Pd3Se4 in R-3m / r2SCAN meta-GGA / total magnetic moment per atom 0.0 μB per atom
Mo$_{3}$Rb$_{2}$O$_{10}$ in C2/c, #15, (100) facet / r2SCAN meta-GGA / surface energy γ 0.2 J m-2
FeTi$_{3}$As$_{2}$ in P$\bar{4}$m2, #115 / r2SCAN meta-GGA / formation energy from the elements -0.8 eV atom⁻¹
CaCrTiP$_{3}$O$_{12}$ in R3c, #161 / r²SCAN+U / elastic shear modulus 66 GPa / Young's modulus E 172 GPa
MoYO$_{3}$ in Pnma, #62 / r²SCAN+rVV10 / bulk modulus B 195 GPa
Ca2PF in Pmmn / HSE06 hybrid DFT / calculated direct band gap 1.90 eV
Pb$_{4}$Hg in R$\bar{3}$m, #166 / r2SCAN meta-GGA / formation energy from the elements 0.0 eV atom⁻¹
Pb$_{2}$TeO$_{5}$ in C2/c, #15 / HSE06 hybrid DFT / formation energy from the elements -1.1 eV atom⁻¹
corundum-type Ta$_{2}$Mg$_{4}$O$_{9}$ in P$\bar{3}$c1, #165 / r²SCAN, with faces that a learned potential relaxed and DFT didn't / E$_{form}$ of a 5 nm particle from MLFF-relaxed slabs not re-relaxed in DFT -2.976 eV atom⁻¹
In8Ga16Al7SbO48 in C2 / r²SCANh / calculated band gap 1.8 eV
maricite-type NiNaPO$_{4}$, neutral oxygen vacancy, O-rich / r²SCAN+U / defect formation enthalpy ΔH$_{f}$ 4.8 eV
InMg$_{2}$PN$_{4}$ in Pmn2$_{1}$, #31 / r2SCAN meta-GGA / elastic shear modulus 84 GPa / Young's modulus E 213 GPa
CuAg$_{3}$S$_{2}$ in I4$_{1}$/a, #88 / a calculation of effective masses (r²SCAN on HSE06's structure, without spin-orbit coupling) / energy separation between the CBM and the opposite-spin conduction band edge 0.00 eV / energy of the next band above the CBM at the same k-point, relative to the CBM 0.26 eV / smallest energy separation to the next band among states near the valence band maximum 0.00 eV / hole effective mass in the lightest direction 1.39 m_0 / largest principal effective mass of holes 1.62 m_0 / energy separation between the VBM and the opposite-spin valence band edge 0.00 eV
Ag$_{2}$Li$_{3}$ in P4/mmm, #123, (001) facet / RPBE (remark: on the first side of (001), C next to Ag and Li, O to Li) / E$_{ads}$(dissociated CO, adjacent fragments, RPBE) -1.51 eV
AgC3O3N2H3S in P21/c / G0W0 from r²SCAN / bandgap calculated with G0W0 6.08 eV
defect chalcopyrite Ga$_{2}$MnS$_{4}$ / r2SCAN meta-GGA / cell volume per atom 22 Å³ per atom [measured: Ga2MnS4 (C2/c): volume 20.77 Å³/atom (diffraction)]
Cu$_{2}$GeTe$_{3}$ in Imm2, #44 / r2SCAN meta-GGA / formation energy from the elements -0.1 eV atom⁻¹ [measured: Cu2GeTe3 (phase not stated): formation enthalpy -92 kJ/mol, or -0.159 eV/atom (298 K, EMF)]
In$_{2}$PdSc in I4/mmm, #139 / r²SCAN, for its lowest face / surface energy γ 0.93 J m-2 / work function Φ 3.94 eV
MgKAs in P4/nmm, #129 / HSE06 hybrid DFT / calculated band gap 1.9 eV
AlCoSc in Amm2, #38, (100) facet / RPBE (remark: on the Sc side of (100), next to Al and Sc) / RPBE activation energy for N$_{2}$* dissociation 1.32 eV
PbBrF in P4/nmm / HSE06 hybrid DFT / calculated direct band gap 3.50 eV
ZnCu$_{2}$GeTe$_{2}$Se$_{2}$ in C2, #5, (101) facet / HSE06, as a correction to r²SCAN+rVV10 / IP (HSE06) 5.43 eV / electron affinity χ calculated with HSE06 4.71 eV
Mo$_{2}$AgTmO$_{8}$ in P4/nnc, #126 / HSE06 hybrid DFT / formation energy from the elements -2.1 eV atom⁻¹
VNi47Ge16 in I4/mmm / DFT (PBEsol) / elastic shear modulus 97 GPa / Young's modulus E 253 GPa